Computed values

We ran GW (G0W0 from PBE) on rhombohedral AlInO3 (space group R3m) and found that its calculated direct band gap is 4.172 eV. We ran mBJ on cubic TiBaO3 (+3.6% shear strain between [110] and [001]) and found that its calculated direct band gap is 2.696 eV. Experimentally, unstrained TiBaO3 (Pm-3m) has a band gap of 3.41 eV (thermal gap from high-temperature equilibrium conductivity (above 600 C), conductivity minimum vs PO2). When orthorhombic Cu2SiO3 (space group Cmc21) is calculated with HSE03, the calculated direct band gap is 2.781 eV. We ran HSEsol on cubic BiPtLa (space group F-43m) (on the lattice of LuPtBi) and found that its calculated direct band gap is 0.430 eV. When tetragonal Ti3Ag2La2O10 (space group I4/mmm) (at 5 GPa) is calculated with LDA, the calculated direct band gap is 1.829 eV. When trigonal NaK2Cl3 (space group P-3m1) (-1.2% biaxial strain in the (0001) plane) is calculated with HSE06@PBE, the calculated direct band gap is 6.305 eV. When Bi2Te2S (space group R-3m) (-0.8% biaxial strain in the (0001) plane) is calculated with HSE06, the calculated direct band gap is 0.516 eV. As measured, unstrained Bi2Te2S (R-3m) has a band gap of 0.22 eV (polycrystal, from the Seebeck coefficient against temperature). We ran r2SCAN+rVV10 on rhombohedral ordered Cd0.5Zn0.5O (space group R3m) (+2% biaxial strain in the (0001) plane, other dimensions held) and found that its calculated direct band gap is 0.289 eV. We ran GGA-PBEsol on an ultrathin sheet of ordered Bi2S1.5Te1.5 (+1% uniaxial strain in its plane, at right angles to a shortest lattice vector) and found that its calculated direct band gap is 1.172 eV. We ran r2SCAN+D3(BJ) on triclinic Al2Ge4O11 (space group P-1) (+1% uniaxial strain along [010]) and found that its calculated direct band gap is 2.897 eV. When LiHTa2O6 (space group R3) is calculated with PBE0@PBE, the calculated direct band gap is 6.150 eV. When orthorhombic Ge2NF (space group Aem2) (at 1.5 GPa) is calculated with PBE0@PBE, the calculated direct band gap is 2.136 eV. We ran GGA-PBE on GaAl3N4 (space group P-43m) (-2% biaxial strain in the (001) plane) and found that its calculated direct band gap is 3.316 eV. In the lab, Al0.75Ga0.25N (alloy, wurtzite, P63mc) shows a band gap of 5.25 eV (film, 300 K, deep-UV photoluminescence). We ran WC on cubic Mg2SiO4 (space group Fd-3m) and found that its calculated direct band gap is 4.720 eV. Measurements on Mg2SiO4 (forsterite, Pnma) find an optical gap of 7.5 eV (single crystal, onset of absorption, possibly excitonic, band gap may be higher, optical transmission). When trigonal ZnHgCdS3 (space group P3m1) (+6.75% shear strain between [1-100] and [11-20]) is calculated with HSE06@PBE, the calculated direct band gap is 1.385 eV. When an ultrathin sheet of InAgI2 (-0.8% uniaxial strain along a shortest lattice vector) is calculated with GGA-PBE, the calculated direct band gap is 2.239 eV. We ran PBE0@PBE on rhombohedral MgSiO3 (space group R32) and found that its calculated direct band gap is 8.026 eV. Experimentally, MgSiO3 (enstatite, Pbca) has a band gap of 8.8 eV (300 K, normal-incidence specular reflectance). We ran HSE06 on wurtzite InN (space group P63mc) (+3% biaxial strain in the (0001) plane) (remark: doubtful: the step to a band edge, which was taken from another method's bands, may not hold here) and found that its calculated direct band gap is 0.374 eV. When unstrained InN (P63mc) is measured, the band gap is 0.7 eV (300 K, direct). We ran HSE06@PBE on rhombohedral CdCl2 (space group R-3m) (+1.5% uniaxial strain along [1-100], other dimensions held) and found that its calculated direct band gap is 4.847 eV. As measured, unstrained CdCl2 (R-3m) has a band gap of 6.4 eV (single crystal, near-normal-incidence reflectance). We ran GFN1-xTB (tight binding) on trigonal ordered MoS0.25Se1.75 (space group P3m1) (-1% biaxial strain in the (0001) plane) and found that its calculated direct band gap is 0.782 eV. We ran PBEsol+D3(BJ) on RbCdI3 (space group P63mc) and found that its calculated direct band gap is 1.885 eV. When trigonal Ba2SbNbS6 (space group P-3m1) (on the lattice of Ba2SbNbSe6) is calculated with HSE06, the calculated direct band gap is 1.057 eV. When h-MgO (space group P63/mmc) (-0.8% biaxial strain in the (11-20) plane) is calculated with HSE06@PBE, the calculated direct band gap is 4.923 eV. In the lab, unstrained MgO (rock-salt, Fm-3m) shows a band gap of 7.8 eV (approximate). We ran HSE06 on a sheet of MgI2 and found that its calculated direct band gap is 5.138 eV.